Calculated properties

r²SCAN predicts that sillimanite (Al$_{2}$SiO$_{5}$) (space group Pnma, #62) has an energy of formation of -3.3 eV/atom. In the lab, Al2SiO5 (Pnma) shows a formation enthalpy of -623.7 kcal/mol, or -3.381 eV/atom (sillimanite, 291 K).

GGA-PBE predicts that TiSnSi2O8 (space group P3m1) (remark: doubtful: it includes the strain energy of another functional's geometry) has an energy of formation of -2.5 eV/atom.

SevenNet-l3i5 (machine-learned potential) gives ordered Ta$_{0.25}$Nb$_{0.75}$Al$_{3}$ (space group Pmmm, #47) an energy of formation of -0.4 eV/atom.

PET-OMAD-S+D3(BJ) (machine-learned potential) predicts that As3 In6 P1 Sb2 (space group P31m, #157) has an energy of formation of -0.1 eV/atom.

LDA gives delafossite AgAlO2 (space group R-3m) (remark: doubtful: it includes the strain energy of another functional's geometry) an energy of formation of -2.2 eV/atom.

PBE+D3 gives In3Ga5Se8 (space group Cm) (remark: doubtful: it includes the strain energy of another functional's geometry) an energy of formation of -0.6 eV/atom.

PET-MAD-S 1.6 (machine-learned potential) gives In2 Li3 (space group R-3m, #166) an energy of formation of -0.4 eV/atom. Experimentally, it has a formation enthalpy of -130.5 kJ/mol (298 K, solution calorimetry in liquid tin).

GGA-PBE predicts that CaAl2Si2 (space group P-3m1) has an energy of formation of -0.3 eV/atom.

r²SCAN predicts that Nb1 Si3 V4 (space group I4/mcm, #140) has an energy of formation of -0.5 eV/atom.

SevenNet-l3i5+D3(BJ) (machine-learned potential) predicts that tetragonal perovskite SZO has an energy of formation of -3.3 eV/atom. When SrZrO3 (orthorhombic perovskite, Pnma) is measured, the formation enthalpy is -1768 kJ/mol, or -3.664 eV/atom (powder, 298.15 K, emf third-law analysis combined with binary oxide data).

PET-OMat-S (machine-learned potential) gives Al8 Nb2 Ti1 (space group C2/m, #12) an energy of formation of -0.3 eV/atom.

PET-OMAD-S (machine-learned potential) gives Ga2PN (space group C2/m) an energy of formation of -0.2 eV/atom.

r²SCAN predicts that ordered In$_{0.75}$Ga$_{0.25}$Sb (space group Cm, #8) (remark: doubtful: it includes the strain energy of another functional's geometry) has an energy of formation of -0.2 eV/atom.

PET-OMat-S (machine-learned potential) gives Co3NiSi2 (space group P21/m) an energy of formation of -0.5 eV/atom.

GGA-PBEsol gives As5 In7 P2 (space group R3m, #160) an energy of formation of -0.2 eV/atom.

r²SCAN+D3(BJ) predicts that ordered MoS$_{1.25}$Se$_{0.25}$Te$_{0.5}$ (space group Cm, #8) has an energy of formation of -0.8 eV/atom.